Computed values

Q: What does DFT (r2SCAN) give for Zn3AsBr3 in Pm, no. 6 (remark: without LO-TO splitting)?
A: The maximum zone-center phonon frequency (no LO-TO splitting) is 298 1/cm.

Task: estimate the DFT-PBEsol result for Ag3Ga in Pm-3m (+1.6% biaxial strain in the (111) plane, other dimensions held) (remark: without LO-TO splitting).
Answer: maximum zone-center phonon frequency (no LO-TO splitting) 159 1/cm

Task: estimate the DFT (r2SCAN) result for ScCoIr2B2 in Cccm, no. 66 ((010) biaxial strain, ε = +1%) (remark: without LO-TO splitting).
Answer: maximum zone-center phonon frequency (no LO-TO splitting) 808 1/cm

Task: estimate the DFT-PBEsol result for MoRu in P-6m2, no. 187 (remark: without LO-TO splitting).
Answer: maximum zone-center phonon frequency (no LO-TO splitting) 160 1/cm

Q: What does MACE-MPA-0 (machine-learned potential) give for Ti4C5 in I4/m, no. 87 (remark: without LO-TO splitting)?
A: The maximum zone-center phonon frequency (no LO-TO splitting) is 597 1/cm.

Q: What does GAM give for NaIn3P2Te2 in P-4m2, no. 115 (remark: without LO-TO splitting)?
A: The maximum zone-center phonon frequency (no LO-TO splitting) is 289 1/cm.

Q: What does PET-OMAD-S (machine-learned potential) give for W8NbMo in P-1 (-1.5% biaxial strain in the (001) plane) (remark: without LO-TO splitting)?
A: The maximum zone-center phonon frequency (no LO-TO splitting) is 253 1/cm.

Task: estimate the DFT-PBEsol result for Y3ScO6 in R-3, no. 148 (uniaxial strain ε = +2% along [11-20]) (remark: without LO-TO splitting).
Answer: maximum zone-center phonon frequency (no LO-TO splitting) 618 1/cm

Task: estimate the DFT (r2SCAN) result for V5Mo in P-3m1, no. 164 ((0001) plane strained biaxially by +2.4%, remaining dimensions unchanged) (remark: without LO-TO splitting).
Answer: maximum zone-center phonon frequency (no LO-TO splitting) 266 1/cm

Task: estimate the DFT-PBEsol result for Pt5Ag in P4/mmm, no. 123 (remark: without LO-TO splitting).
Answer: maximum zone-center phonon frequency (no LO-TO splitting) 193 1/cm

Task: estimate the DFT (r2SCAN) result for Al4N3P in P3m1, no. 156 (cell parameters taken from Ga4N3P) (remark: without LO-TO splitting).
Answer: maximum zone-center phonon frequency (no LO-TO splitting) 729 1/cm

Task: estimate the DFT (r2SCAN) result for NaIrTe2 in P63/mmc, no. 194 (remark: without LO-TO splitting).
Answer: maximum zone-center phonon frequency (no LO-TO splitting) 180 1/cm

When CrSiTe3 (R-3) is measured, the highest zone-centre phonon is 518 cm⁻¹ (at a low temperature, by Raman spectroscopy, on a single crystal).
Task: estimate the rVV10 result for CrSiTe3 in R-3 (+2.4% uniaxial strain along [1-100], other dimensions held) (remark: without LO-TO splitting).
Answer: maximum zone-center phonon frequency (no LO-TO splitting) 481 1/cm

Experiment gives unstrained PdSe2 (orthorhombic puckered pentagonal layered, Pbca) a highest zone-centre phonon of 271.5 cm⁻¹ (300 K, Raman).
Q: What does MACE-MPA-0 (machine-learned potential) give for 1T-PdSe2 in P-3m1, no. 164 (uniaxial strain ε = +1% along [0001]) (remark: without LO-TO splitting)?
A: The maximum zone-center phonon frequency (no LO-TO splitting) is 192 1/cm.

Task: estimate the DFT-PBEsol result for K2LiScI2Br4 in I4/m, no. 87 ((110) plane strained biaxially by +1.5%, remaining dimensions unchanged) (remark: without LO-TO splitting).
Answer: maximum zone-center phonon frequency (no LO-TO splitting) 259 1/cm

Task: estimate the BEEF-vdW result for Pt3Cd in P4/mmm, no. 123 (remark: without LO-TO splitting).
Answer: maximum zone-center phonon frequency (no LO-TO splitting) 165 1/cm

Q: What does SevenNet-0 (machine-learned potential) give for Mg3TaIr4 in P4/mmm, no. 123 (remark: without LO-TO splitting)?
A: The maximum zone-center phonon frequency (no LO-TO splitting) is 312 1/cm.

Q: What does MACE-MPA-0 (machine-learned potential) give for TiMo3C2N2 in P-3m1 (remark: without LO-TO splitting)?
A: The maximum zone-center phonon frequency (no LO-TO splitting) is 551 1/cm.

Q: What does EAM (force field) give for W2NiAl3 in R-3m (remark: doubtful: it relaxed to a cell whose proportions differ from the given one's by over 8%; without LO-TO splitting)?
A: The maximum zone-center phonon frequency (no LO-TO splitting) is 467 1/cm.

Q: What does DFT (r2SCAN) give for Cs2ZnSiTe4 in I-42m, no. 121 (remark: without LO-TO splitting)?
A: The maximum zone-center phonon frequency (no LO-TO splitting) is 353 1/cm.

Q: What does PET-MAD-S 1.6 (machine-learned potential) give for RbLiHgF6 in P312, no. 149 (remark: without LO-TO splitting)?
A: The maximum zone-center phonon frequency (no LO-TO splitting) is 466 1/cm.

Task: estimate the PET-MAD-S 1.6+D3(BJ) (machine-learned potential) result for Ga7AlS8 in P3m1 (+1% uniaxial strain along [11-20]) (remark: without LO-TO splitting).
Answer: maximum zone-center phonon frequency (no LO-TO splitting) 444 1/cm

Q: What does DFT (r2SCAN) give for Ti2MoZr6N3 in C2/m, no. 12 (uniaxial strain ε = -2% along [010]) (remark: without LO-TO splitting)?
A: The maximum zone-center phonon frequency (no LO-TO splitting) is 673 1/cm.

When InSb (zincblende, F-43m) is measured, the highest zone-centre phonon is 179.6 cm⁻¹ (300 K, polarized micro-Raman).
Task: estimate the DFT (r2SCAN) result for wurtzite InSb in P63mc (remark: without LO-TO splitting).
Answer: maximum zone-center phonon frequency (no LO-TO splitting) 175 1/cm

Q: What does DFT-PBEsol give for GdInAl3 in I4mm (remark: not the ground state; without LO-TO splitting)?
A: The maximum zone-center phonon frequency (no LO-TO splitting) is 350 1/cm.

Task: estimate the MACE-MPA-0 (machine-learned potential) result for PbP2O6 in C2/m, no. 12 (remark: without LO-TO splitting).
Answer: maximum zone-center phonon frequency (no LO-TO splitting) 1190 1/cm

Task: estimate the DFT (r2SCAN) result for L12 PtAu3 in Pm-3m (remark: without LO-TO splitting).
Answer: maximum zone-center phonon frequency (no LO-TO splitting) 154 1/cm

Q: What does DFT-PBEsol give for Zr5MoN6 in P-3m1 (remark: without LO-TO splitting)?
A: The maximum zone-center phonon frequency (no LO-TO splitting) is 537 1/cm.

Q: What does rVV10 give for HfPtS3Se in Cm, no. 8 (remark: without LO-TO splitting)?
A: The maximum zone-center phonon frequency (no LO-TO splitting) is 345 1/cm.

Q: What does DFT-PBEsol give for TiGaN2 in R3m, no. 160 (remark: without LO-TO splitting)?
A: The maximum zone-center phonon frequency (no LO-TO splitting) is 668 1/cm.

Q: What does PET-OMat-S (machine-learned potential) give for HfIn2Tl in I-4m2, no. 119 (remark: without LO-TO splitting)?
A: The maximum zone-center phonon frequency (no LO-TO splitting) is 133 1/cm.

Task: estimate the DFT-PBEsol result for Ti3WAl2 in P4/mmm, no. 123 (remark: without LO-TO splitting).
Answer: maximum zone-center phonon frequency (no LO-TO splitting) 330 1/cm